DFT results

Q: What does r2SCAN, quasi-harmonic to first order give for OsDyB<sub>2</sub> in Pnma?
A: The mean linear thermal expansion at 300 K by r2SCAN is 6.6 10⁻⁶/K, the mean linear thermal expansion from 300 to 1000 K by r2SCAN is 7.8 10⁻⁶/K, the mean Grüneisen parameter at 300 K by r2SCAN is 1.62 and the thermal pressure coefficient at 300 K by r2SCAN is 4.24 MPa/K.

Q: What does r2SCAN, quasi-harmonic to first order give for AuCu3-type YTl3 in Pm-3m?
A: The mean linear thermal expansion at 300 K by r2SCAN is 21.7 10⁻⁶/K, the mean Grüneisen parameter at 300 K by r2SCAN is 2.22 and the thermal pressure coefficient at 300 K by r2SCAN is 3.46 MPa/K.

Task: estimate the r2SCAN, quasi-harmonic to first order result for Ni2PrGe2 in No. 139.
Answer: mean linear thermal expansion at 300 K by r2SCAN 12.5 10⁻⁶/K, mean linear thermal expansion from 300 to 1000 K by r2SCAN 13.0 10⁻⁶/K, mean Grüneisen parameter at 300 K by r2SCAN 1.84 and thermal pressure coefficient at 300 K by r2SCAN 4.34 MPa/K

Q: What does r2SCAN, quasi-harmonic to first order give for Li2AgCl3 in P-3m1?
A: The mean linear thermal expansion at 300 K by r2SCAN is 42.1 10⁻⁶/K, the mean Grüneisen parameter at 300 K by r2SCAN is 2.11 and the thermal pressure coefficient at 300 K by r2SCAN is 4.45 MPa/K.

Q: What does r2SCAN, quasi-harmonic to first order give for Be<sub>2</sub>SiS<sub>4</sub> in I-42m?
A: The mean linear thermal expansion at 300 K by r2SCAN is 7.5 10⁻⁶/K, the mean linear thermal expansion from 300 to 1000 K by r2SCAN is 9.3 10⁻⁶/K and the mean Grüneisen parameter at 300 K by r2SCAN is 0.78.

When ZnO (Fm-3m) is measured, the linear thermal expansion coefficient is 15.9 10⁻⁶/K (nanostructure, 298 K, X-ray powder diffraction). When ZnO (P63mc) is measured, the Grüneisen parameter is 0.81.
Q: What does r2SCAN, quasi-harmonic to first order give for rock salt ZnO in Fm-3m?
A: The mean linear thermal expansion at 300 K by r2SCAN is 13.9 10⁻⁶/K, the mean linear thermal expansion from 300 to 1000 K by r2SCAN is 15.3 10⁻⁶/K, the mean Grüneisen parameter at 300 K by r2SCAN is 2.15 and the thermal pressure coefficient at 300 K by r2SCAN is 7.81 MPa/K.

Task: estimate the r2SCAN, quasi-harmonic to first order result for TiCa<sub>4</sub>Ge<sub>3</sub>N<sub>8</sub> in P-4.
Answer: mean linear thermal expansion at 300 K by r2SCAN 5.9 10⁻⁶/K, mean linear thermal expansion from 300 to 1000 K by r2SCAN 7.3 10⁻⁶/K, mean Grüneisen parameter at 300 K by r2SCAN 0.80, thermal pressure coefficient at 300 K by r2SCAN 1.82 MPa/K, thermal expansion along a at 300 K by r2SCAN 2.4 10⁻⁶/K and thermal expansion along b at 300 K by r2SCAN 2.4 10⁻⁶/K

Experimentally, MgB2 (P6/mmm) has a linear thermal expansion coefficient of 8.3 10⁻⁶/K (298 K, approximate value).
Task: estimate the r2SCAN, quasi-harmonic to first order result for hexagonal MgB<sub>2</sub>.
Answer: mean linear thermal expansion at 300 K by r2SCAN 8.5 10⁻⁶/K, mean linear thermal expansion from 300 to 1000 K by r2SCAN 11.2 10⁻⁶/K, mean Grüneisen parameter at 300 K by r2SCAN 1.30 and thermal pressure coefficient at 300 K by r2SCAN 3.66 MPa/K

Q: What does r2SCAN, quasi-harmonic to first order give for half-Heusler FeTaSb?
A: The mean linear thermal expansion at 300 K by r2SCAN is 6.3 10⁻⁶/K, the mean linear thermal expansion from 300 to 1000 K by r2SCAN is 6.7 10⁻⁶/K and the mean Grüneisen parameter at 300 K by r2SCAN is 1.62.

Q: What does r2SCAN, quasi-harmonic to first order give for Ni7CuP16 in P-1?
A: The mean linear thermal expansion at 300 K by r2SCAN is 4.3 10⁻⁶/K, the mean linear thermal expansion from 300 to 1000 K by r2SCAN is 5.3 10⁻⁶/K, the mean Grüneisen parameter at 300 K by r2SCAN is 0.53 and the thermal pressure coefficient at 300 K by r2SCAN is 1.24 MPa/K.

Experiment gives LaS (Fm-3m) a linear thermal expansion coefficient of 11.6 10⁻⁶/K (cubic).
Task: estimate the r2SCAN+rVV10, quasi-harmonic to first order result for B1 LaS.
Answer: mean linear thermal expansion at 300 K by r2SCAN 9.3 10⁻⁶/K, mean linear thermal expansion from 300 to 1000 K by r2SCAN 10.0 10⁻⁶/K, mean Grüneisen parameter at 300 K by r2SCAN 1.54 and thermal pressure coefficient at 300 K by r2SCAN 2.39 MPa/K

Q: What does r2SCAN, quasi-harmonic to first order give for BaBiO2Cl in Cmcm?
A: The mean linear thermal expansion at 300 K by r2SCAN is 20.1 10⁻⁶/K and the mean Grüneisen parameter at 300 K by r2SCAN is 1.36.

Q: What does r2SCAN, quasi-harmonic to first order give for BeNiCoSi in P4/nmm?
A: The mean linear thermal expansion at 300 K by r2SCAN is 9.8 10⁻⁶/K, the mean linear thermal expansion from 300 to 1000 K by r2SCAN is 11.1 10⁻⁶/K, the mean Grüneisen parameter at 300 K by r2SCAN is 1.76 and the thermal pressure coefficient at 300 K by r2SCAN is 6.34 MPa/K.

Q: What does r2SCAN, quasi-harmonic to first order give for BeCu<sub>2</sub>SiS<sub>4</sub> in I-42m?
A: The mean linear thermal expansion at 300 K by r2SCAN is 8.9 10⁻⁶/K, the mean linear thermal expansion from 300 to 1000 K by r2SCAN is 10.3 10⁻⁶/K, the mean Grüneisen parameter at 300 K by r2SCAN is 1.17, the thermal pressure coefficient at 300 K by r2SCAN is 2.44 MPa/K, the thermal expansion along a at 300 K by r2SCAN is 5.8 10⁻⁶/K and the thermal expansion along b at 300 K by r2SCAN is 5.8 10⁻⁶/K.

Q: What does r2SCAN, quasi-harmonic to first order give for B6O in R-3m?
A: The mean linear thermal expansion at 300 K by r2SCAN is 2.6 10⁻⁶/K, the mean linear thermal expansion from 300 to 1000 K by r2SCAN is 5.3 10⁻⁶/K, the mean Grüneisen parameter at 300 K by r2SCAN is 0.76 and the thermal pressure coefficient at 300 K by r2SCAN is 1.75 MPa/K.

Q: What does r2SCAN, quasi-harmonic to first order give for Li<sub>6</sub>NdB<sub>3</sub>O<sub>9</sub> in P2<sub>1</sub>/c?
A: The mean linear thermal expansion at 300 K by r2SCAN is 15.8 10⁻⁶/K, the mean linear thermal expansion from 300 to 1000 K by r2SCAN is 18.4 10⁻⁶/K, the mean Grüneisen parameter at 300 K by r2SCAN is 1.34 and the thermal pressure coefficient at 300 K by r2SCAN is 3.54 MPa/K.

Q: What does r2SCAN, quasi-harmonic to first order give for Nb<sub>6</sub>Zr<sub>3</sub>Ge<sub>2</sub>C<sub>7</sub> in R-3m?
A: The mean linear thermal expansion at 300 K by r2SCAN is 6.8 10⁻⁶/K, the mean linear thermal expansion from 300 to 1000 K by r2SCAN is 7.8 10⁻⁶/K, the mean Grüneisen parameter at 300 K by r2SCAN is 1.82, the thermal pressure coefficient at 300 K by r2SCAN is 4.54 MPa/K, the thermal expansion along a at 300 K by r2SCAN is 3.8 10⁻⁶/K and the thermal expansion along b at 300 K by r2SCAN is 3.8 10⁻⁶/K.

Task: estimate the r2SCAN, quasi-harmonic to first order result for RbSn<sub>2</sub>P<sub>3</sub>O<sub>12</sub> in R-3.
Answer: mean linear thermal expansion at 300 K by r2SCAN 7.0 10⁻⁶/K, mean linear thermal expansion from 300 to 1000 K by r2SCAN 8.6 10⁻⁶/K, mean Grüneisen parameter at 300 K by r2SCAN 0.62, thermal pressure coefficient at 300 K by r2SCAN 1.26 MPa/K, thermal expansion along a at 300 K by r2SCAN 9.5 10⁻⁶/K and thermal expansion along b at 300 K by r2SCAN 9.5 10⁻⁶/K

Task: estimate the r2SCAN, quasi-harmonic to first order result for Cd<sub>5</sub>NiLu in Cmcm.
Answer: mean linear thermal expansion at 300 K by r2SCAN 20.2 10⁻⁶/K, mean Grüneisen parameter at 300 K by r2SCAN 2.12 and thermal pressure coefficient at 300 K by r2SCAN 4.30 MPa/K

Task: estimate the r2SCAN, quasi-harmonic to first order result for K4Au2O in I4/mmm.
Answer: mean linear thermal expansion at 300 K by r2SCAN 31.1 10⁻⁶/K, mean Grüneisen parameter at 300 K by r2SCAN 1.20 and thermal pressure coefficient at 300 K by r2SCAN 1.50 MPa/K

Q: What does r2SCAN, quasi-harmonic to first order give for Pd<sub>4</sub>Eu<sub>3</sub>La in Im-3m?
A: The mean linear thermal expansion at 300 K by r2SCAN is 16.7 10⁻⁶/K, the mean linear thermal expansion from 300 to 1000 K by r2SCAN is 17.0 10⁻⁶/K, the mean Grüneisen parameter at 300 K by r2SCAN is 1.82 and the thermal pressure coefficient at 300 K by r2SCAN is 3.22 MPa/K.

Task: estimate the r2SCAN, quasi-harmonic to first order result for Mg2Co5SiB2 in P4/mbm.
Answer: mean linear thermal expansion at 300 K by r2SCAN 8.7 10⁻⁶/K, mean linear thermal expansion from 300 to 1000 K by r2SCAN 10.1 10⁻⁶/K, mean Grüneisen parameter at 300 K by r2SCAN 1.59 and thermal pressure coefficient at 300 K by r2SCAN 5.27 MPa/K

Q: What does r2SCAN, quasi-harmonic to first order give for In<sub>2</sub>Y in Imma?
A: The mean linear thermal expansion at 300 K by r2SCAN is 15.4 10⁻⁶/K, the mean linear thermal expansion from 300 to 1000 K by r2SCAN is 15.8 10⁻⁶/K, the mean Grüneisen parameter at 300 K by r2SCAN is 1.75 and the thermal pressure coefficient at 300 K by r2SCAN is 2.79 MPa/K.

Task: estimate the r2SCAN, quasi-harmonic to first order result for Zn<sub>15</sub>Tm<sub>2</sub>Li<sub>2</sub> in R-3m.
Answer: mean linear thermal expansion at 300 K by r2SCAN 18.7 10⁻⁶/K, mean Grüneisen parameter at 300 K by r2SCAN 1.84 and thermal pressure coefficient at 300 K by r2SCAN 4.72 MPa/K